Simulation summary

We ran DFT-HSE06 on LiBeAs (space group P4/nmm, #129) and found that its mean atomic volume is 14.3 A^3/atom. As measured, it has a volume of 14.57 Å³/atom (diffraction).